Simulation summary

LiCdAlF6 (space group P312) by r2SCAN+rVV10 => atomic volume 12.4 A^3/atom
triclinic Pd2Fe5O12 (space group P-1) by r2SCAN+U => formation energy from the elements -1.17 eV atom⁻¹
rhombohedral LaNa3I3Br3 (space group R3) by HSE06 => computed electronic band gap 4.46 eV
hexagonal AgKO (space group P63/mmc) by r2SCAN => atomic volume 18.6 A^3/atom [lab value: AgKO (I-4m2): volume 22.20 Å³/atom (diffraction)]